Calculated properties

formula	symmetry	case	theory	remark	result	experimental value
Sc4V3FeO12	No. 2	-	PBEsol	-	net magnetic moment μ 0.25 μB/atom	-
La2NBi	P4/nmm	(100) surface, 9.5 Å film	r²SCAN+SOC	-	theoretical electronic band gap 0.45 eV	-
Sc3BiTe2	No. 139	-	PET-OMAD-S (machine-learned potential)	-	bulk modulus 71 GPa	-
VRu	-	(110) film, about 13 Å thick, with Pt for the outermost Ru	PBEsol	-	average distance from each atom to its closest neighbor 2.546 Å; thickness between the outermost atoms 11.33 Å; substituent–host nearest-neighbor distance in the film 2.646 Å	-
RuAl2	No. 70	substitutional Tl impurity at the Al site (Tl_Al), 3.12% Tl	GW (G₀W₀@r²SCAN)	doubtful	theoretical largest energy gap near the Fermi level 0.911 eV; theoretical energy gap between occupied and unoccupied states 0.911 eV	undoped RuAl2 (Fddd): band gap = 0.3 eV (polycrystal, 95% dense, Arrhenius fit of resistivity above 500 K)
alpha-TiAu(100) surface	-	6.6 Å film	PET-OMat-S (machine-learned potential)	-	surface formation energy 1.72 J m⁻²	-
Rb2NaIrBr6	No. 164	-	HSE06	-	theoretical Eg^dir 3.300 eV	-
Mg2ZnS2Se(110) surface	No. 36	6.0 Å film	HISS	-	theoretical Eg^dir 4.493 eV	-
V3Cr5	No. 123	-	LDA	-	DOS within ~0.4 eV of EF 0.722 states/eV per atom	-
MoNi2Si3	No. 26	-	HSE06	-	theoretical electronic band gap 0.00 eV	-
CaAgF4	I41/a	(001) surface, 10.1 Å film	SevenNet-0+D3(BJ) (machine-learned potential)	-	surface formation energy 0.49 J m⁻²	-
HfSnGe2O8	Imm2	neutral Sn-on-Ge antisite (site 1 of 2), 36-atom cell	r2SCAN	-	mean outward relaxation of the nearest neighbours around the defect 0.110 Å; maximum displacement of a host atom from its unrelaxed position 0.155 Å	-